Computed values

Within vdW-DF-C09, Cu3VSe3Te (space group R3m) is found to have a volume of 21.7 Å³/atom.
Within PET-MAD-S 1.6 (machine-learned potential), TiV5W2 intermetallic (space group I4/mmm) is found to have a volume of 14.5 Å³/atom.
Within rev-vdW-DF2, AlB2N3 (space group Cm) (at 10 GPa) is found to have a volume of 8.3 Å³/atom.
La4Se5S (space group P-1) was studied in r2SCAN, where its volume equals 34.1 Å³/atom.
Within PET-MAD-S 1.6 (machine-learned potential), Na3HgF6 (space group R3) is found to have a volume of 14.2 Å³/atom.
Within r2SCAN, Yb4Sb2O (space group I4/mmm) is found to have a volume of 24.3 Å³/atom.
stannite-type copper zinc germanium selenide ((001) biaxial strain, ε = +2%) was studied in r2SCAN, where its volume equals 22.1 Å³/atom. Measurements on unstrained Cu2ZnGeSe4 (I-42m) find a volume of 21.73 Å³/atom (diffraction).
Within r2SCAN-L, silver metaphosphate (space group C2/m) is found to have a volume of 11.1 Å³/atom. In the lab, AgPO3 (P21/c) shows a volume of 13.11 Å³/atom (diffraction).
Within HSE06, wolframite-type indium niobate is found to have a volume of 12.0 Å³/atom. Experiment gives InNbO4 (P2/c) a volume of 11.96 Å³/atom (diffraction).
Within PBEsol, Si2GeSn (space group Fmm2) (at 1 GPa) is found to have a volume of 24.8 Å³/atom.
Within SevenNet-0 (machine-learned potential), NiIn2 (space group P4/mmm) is found to have a volume of 20.0 Å³/atom.
Within HSE06, Na3Ir3Se5S (space group Cm) is found to have a volume of 20.0 Å³/atom.